Simulation summary

r2SCAN gives CaPtGe2 (Immm) an average volume per atom of 19.7 A^3/atom. r2SCAN+rVV10 predicts that ZnCr2F12 (P-1, No. 2) has an average volume per atom of 11.7 A^3/atom. r2SCAN+U predicts that Bi4V2O11 (P2_1/c, No. 14) has an average volume per atom of 14.5 A^3/atom. r2SCAN+rVV10 gives Cs2Th2Se5 (Cmce, No. 64) an average volume per atom of 32.4 A^3/atom. r2SCAN+U+rVV10 predicts that LiV3O6 (P1, No. 1) has an average volume per atom of 9.7 A^3/atom. vdW-DF-cx gives ScSbTe (P4/nmm) an average volume per atom of 24.8 A^3/atom. r2SCAN gives kesterite Cu2ZnSiTe4 an average volume per atom of 26.6 A^3/atom. r2SCAN+U gives K2CoPt2S4 (C2/m, No. 12) an average volume per atom of 23.6 A^3/atom. r2SCAN predicts that sudburyite (PdSb) (P63/mmc) has an average volume per atom of 20.6 A^3/atom. In experiments on it, the volume is 20.10 Å³/atom (diffraction). r2SCAN gives ZrCuSn (Pnma, No. 62) an average volume per atom of 18.6 A^3/atom. r2SCAN predicts that ErRuGa3 (Pm-3m, No. 221) has an average volume per atom of 17.0 A^3/atom. r2SCANh predicts that Zn3N2 (Ia-3) has an average volume per atom of 11.4 A^3/atom.